Simulation summary

compound	space group	system	expt.	functional	remark	result
Ca3Au2Cd3	P-62m	(11-21) surface	-	r²SCAN	on the Cd side of (11−21), C next to Ca, H to Ca and Cd	r2SCAN activation energy for dissociation of adsorbed CH4 1.41 eV; activation barrier E_a for dissociative adsorption of CH4(g) calculated with the r2SCAN functional 1.266 eV; E_ads(dissociated CH4, adjacent fragments, r2SCAN) 0.37 eV; E_TS for CH4 dissociation in r2SCAN 1.27 eV
Hf2Mn	Fd-3m	no spin	-	r²SCAN	-	enthalpy of formation 0.07 eV per atom
Rb2Pd2Hg	R-3m	-	-	r2SCAN+rVV10	the magnetic order is undecided	magnetic moment 0.03 μ_B/atom
barium fluorogermanate	R-3m	-	volume = 13.63 Å³/atom (diffraction)	r2SCAN+U	-	average volume per atom 13.8 Å3/atom
PbCd3Zn8Te12	P1	-	-	HSEsol	-	average volume per atom 30.6 Å3/atom
CrTiTaO6	P4_2nm	-	-	r²SCAN	-	enthalpy of formation -3.00 eV per atom
LiPa3O8	Pm-3m	-	-	r²SCAN	-	G-modulus 83 GPa; Young's modulus 217 GPa
NdRh3Sb2	C2/m	-	-	RPBE	-	RPBE-calculated nitrogen adsorption energy ΔE_N* 0.15 eV
LaSb3Se6	P2_1/m	-	-	HSEsol	-	theoretical minimum direct band gap 1.18 eV; crystallographic density D_x 5.73 g/cm^3; E_compound − E_competing phases 5 meV atom⁻¹
(312)-oriented Hf2In surface	I4/mcm	-	-	r²SCAN	-	surface energy γ 1.57 J/m2
Mg3ZnTe4	I-42m	-	-	r²SCAN	-	average volume per atom 32.5 Å3/atom
SrAu2	Imma	neutral Sr vacancy (VSr)	-	r²SCAN	-	total magnetic moment difference (cell with one vacancy minus perfect cell) 0.00 Bohr magnetons
HfZn15Sn16Sb16P16	P1	-	-	r2SCAN+rVV10	-	G-modulus 31 GPa; Young's modulus 79 GPa
Sc3AsTe	P2_1/m	-	-	r2SCAN+rVV10	-	bulk modulus B 77 GPa
Ta2MnFe3	P6_3/mmc	-	-	r²SCAN	-	average volume per atom 13.5 Å3/atom
lithium nickel vanadate	P4_122	-	-	r2SCAN+U	-	enthalpy of formation -2.13 eV per atom